Calculated properties

With DFT-PBEsol, we obtain for Nb4Ta2Ca3O12 (Pmm2, orthorhombic) a computed min. direct gap of 1.50 eV.
Calculations on the Zn10Mg5Ca3(110) surface (Cc, monoclinic) with DFT (r2SCAN) yield a specific surface energy of 0.96 J m⁻².
Calculations on PbZnP8 (P21/m, monoclinic) with DFT (r2SCAN) yield a modulus of elasticity in shear of 33 GPa and a Young's modulus (Y) of 80 GPa.
Calculations on AgInTeSe (I212121) with DFT (r2SCAN) yield a net spin moment of 0.00 μB/atom.
Calculations on Cu2Cs2GeTe4 (Ibam, orthorhombic) with DFT (r2SCAN) yield a volume per atom of 33.7 A^3/atom.
Calculations on VClF2 (C2/m, monoclinic) with r2SCAN+U+rVV10 yield a maximum on-site magnetic moment of 1.52 Bohr magnetons, a μ_0M of 0.00 T and a lowest energy among non-FM spin configurations, referenced to FM of -13 meV per magnetic atom.
With DFT (r2SCAN), we obtain for Ga6Mg5O14 (Pmma, orthorhombic) an incompressibility of 175 GPa.
Calculations on the RbCs3Te3S3(2-10) surface (P1, triclinic) with r2SCAN+rVV10 yield a specific surface energy of 0.30 J m⁻².
Calculations on PdMgCl4 (P-1, triclinic) with DFT (r2SCAN) yield a volume per atom of 23.7 A^3/atom.
Calculations on GdB3O6 (C2/m) with DFT (r2SCAN) yield a volume per atom of 11.7 A^3/atom. Experimentally, GdB3O6 (C2/c) has a volume of 9.81 Å³/atom (diffraction).
Calculations on In3Mg2Li (P4/mmm, tetragonal) with DFT-PBEsol yield a volume per atom of 21.5 A^3/atom.
With r2SCAN+U, harmonic, we obtain for MoLi4O5 (C2/c, monoclinic) a minimum Γ-point optical phonon frequency using r2SCAN with a Hubbard U correction (imaginary modes negative) of -145 1/cm, an ω_max(Γ) (r2SCAN+U, no LO-TO splitting) of 823 1/cm, a lowest vibrational frequency among modes that double the unit cell (r2SCAN with Hubbard U, negative for an unstable mode) of -141 1/cm, an imaginary soft-mode frequency from r2SCAN with a Hubbard U correction (most negative value, 0 if none) of -145 1/cm and a phonon ω_max (r2SCAN+U) of 836 1/cm.